Calculated properties

crystal; space group; system; measured; method; cell volume per atom [Å^3/atom]
MgIn2HfO6; P-3m1, No. 164; [11-20] axis strained uniaxially by +2.25%; -; PBEsol; 12.7
CrTeMoO9; Amm2, No. 38; -; -; SevenNet-l3i5 (machine-learned potential); 13.8
MnRhLi2; Fm-3m, No. 225; at a pressure of 3 GPa; -; PBE; 12.7
InPO4; Pnma; -2.4% uniaxial strain along [010]; unstrained InPO4 (Cmcm): volume = 11.75 Å³/atom (diffraction); r2SCAN; 12.3